Computed values

chalcopyrite AgGaSe2 [I-42d] | HSEsol | second-order elastic constant C33: 73.8 GPa | second-order elastic constant C44: 25.8 GPa | second-order elastic constant C66: 30.4 GPa [observed: C33 70.7 GPa (inelastic neutron scattering), C44 21.2 GPa (inelastic neutron scattering), C66 24.7 GPa (inelastic neutron scattering)]